Computed values

Compound & Symmetry & System & measured & Functional & Remark & Result \\
\hline
La4ScSbSe2 & P2/m & - & - & SevenNet-l3i5 (machine-learned potential) & doubtful: it relaxed to a cell whose proportions differ from the given one's by over 8% & B0 41 GPa \\
Y2SiGe & Amm2 & - & - & MS1 & - & average volume per atom 22.2 Å^3/atom \\
BaTa4C6 & P4/mmm & uniaxial strain ε = +1% along [110] & - & SG4 & - & DOS near EF (about ±0.4 eV) 0.553 states/eV per atom; strain-induced change in total energy 0.406 meV atom⁻¹; uniaxial stress (tension positive) 0.914 GPa \\
C5F2BrI2N & P21/c & - & - & rVV10 & - & calculated density 3.455 g/cm3; ⟨dNN⟩ 1.545 Å; a-axis lattice constant 7.092 Å; b lattice parameter 13.15 Å; c-axis lattice parameter 10.66 Å; conventional-cell β 120.5 ° \\
CoPdNi3 & Imm2 & uniaxial strain ε = +2.4% along [001] & - & DFT-PBEsol & - & DOS near EF (about ±0.2 eV) 1.393 states/eV per atom; spin polarization around the Fermi energy -76.76 %; highest spin magnetic moment among all atomic sites 1.807 Bohr magnetons; strain-induced change in total energy 3.988 meV atom⁻¹; uniaxial stress (tension positive) 4.507 GPa \\
Sr2ZnWO6 (strontium zinc tungstate) & I4/m & - & Sr2ZnWO6 (Fm-3m): volume 12.59 Å³/atom (diffraction) & GAM & - & average volume per atom 13.1 Å^3/atom \\
Hf3NbS8 & R-3m & - & - & r2SCAN+D3(BJ) & - & ΔEf -1.70 eV per atom \\
Zr4S2Se5Te & P3m1 & - & - & r2SCAN+D3(BJ) & - & a-axis lattice constant 3.775 Å; c-axis lattice parameter 24.72 Å; calculated density 5.178 g/cm3; ⟨dNN⟩ 2.664 Å; shortest bond length from Te to its first coordination sphere 2.896 Å; maximum distance from Te to its first-shell neighbors 2.896 Å \\
SrHgF4 & Cmcm & - & - & DFT-PBEsol & - & average volume per atom 18.1 Å^3/atom \\
Cd3PbTe4 & P-43m & - & - & DFT-HSE06 & - & ΔEf -0.47 eV per atom \\
Ni3P2 & P-4m2 & uniaxial strain ε = +2% along [100] & - & DFT-r2SCAN & - & average volume per atom 12.1 Å^3/atom \\
Ti3MoRu2 & P4/mmm & - & - & DFT-r2SCAN & - & computed Eg 0.00 eV \\
Ta2TiSiC4 & P3m1 & - & - & PET-MAD-S 1.6 (machine-learned potential) & without LO-TO splitting & highest Γ-point phonon frequency 785 cm^-1 \\
Ge3Si & C2/m & - & - & Tersoff (force field) & - & average volume per atom 21.9 Å^3/atom \\
MgPtNiIn & F-43m & pressurized to 6 GPa & - & revTPSS & - & DOS near EF (about ±0.2 eV) 0.498 states/eV per atom; mean magnitude of the group velocity on the Fermi surface 6.820 10⁵ m/s \\
IrRh2Pt12 & I4/m & at 20 GPa & - & TPSS & - & average volume per atom 14.2 Å^3/atom \\
Mg3Zn3S4Se2 & P3m1 & - & - & DFT (LDA) & - & computed Eg 1.97 eV \\
Rb6H4ClF & C2/m & - & - & DFT-r2SCAN & - & me* 0.53 m_0 \\
LaNiO2 & P4/mmm & - & - & DFT-r2SCAN & doubtful & ΔEf -2.49 eV per atom \\
Nb3Cu2Al4 & C2/m & - & - & PET-OMAD-S (machine-learned potential) & - & ΔEf -0.22 eV per atom \\
CrNb9 & P4/mmm & - & - & SevenNet-l3i5 (machine-learned potential) & - & average volume per atom 17.7 Å^3/atom \\
Sn4SSe3 & C2/m & uniaxial strain ε = -1.6% along [001] & - & DFT-r2SCAN & - & a-axis lattice constant 14.05 Å; b lattice parameter 4.237 Å; c-axis lattice parameter 7.187 Å; calculated density 5.849 g/cm3; ⟨dNN⟩ 2.946 Å; shortest bond length from Sn to its first coordination sphere 2.928 Å \\
Cd3MgO & Pm-3m & - & - & MACE-MPA-0 (machine-learned potential) & - & B0 172 GPa \\
NiAgCuAl & Pmmm & - & - & EAM (force field) & doubtful: it relaxed to a cell whose proportions differ from the given one's by over 8%; without LO-TO splitting & highest Γ-point phonon frequency 281 cm^-1 \\